DFT results

YHf₂N₃ (space group No. 164) / PET-OMat-S (machine-learned potential) / cell volume per atom 12.5 Å3/atom
Ir4SiGe (space group P21/c), 2 + 2 superlattice / GGA-PBEsol / cell volume per atom 13.7 Å3/atom
SnGeSi₂C₂ (space group No. 25), SL with (m, n) = (2, 2) / r²SCAN / cell volume per atom 15.3 Å3/atom
MoRuCo (space group No. 194) / r²SCAN / cell volume per atom 13.0 Å3/atom
TaNbSe₂S₂ (space group No. 8), SL with (m, n) = (1, 1) / rVV10 / cell volume per atom 21.6 Å3/atom
MgLaGa₄ (space group No. 216) / HSE12 / cell volume per atom 20.8 Å3/atom
Nb₁₀CuAg (space group No. 65), SL with (m, n) = (2, 2) / r²SCAN / cell volume per atom 17.4 Å3/atom
Fe₂PtPdSiGe (space group No. 99), SL with (m, n) = (2, 2) / GGA-PBEsol / cell volume per atom 13.2 Å3/atom
Cs₂MnCdBr₆ (space group No. 187), SL with (m, n) = (2, 2) / HSE06 (remark: not the ground state) / cell volume per atom 35.6 Å3/atom
YbPdPtPb (space group No. 123), SL with (m, n) = (3, 3) / r²SCAN (remark: doubtful: two programs disagree under PBEsol) / cell volume per atom 19.7 Å3/atom
fluorite-type tin dioxide (space group No. 225) / r2SCAN+D3(BJ)-ATM / cell volume per atom 10.8 Å3/atom [observed: SnO2 (P42/mnm): volume 11.91 Å³/atom (diffraction)]
2H-copper aluminum oxide / MACE-MPA-0 (machine-learned potential) / cell volume per atom 10.3 Å3/atom [observed: volume 9.99 Å³/atom (diffraction)]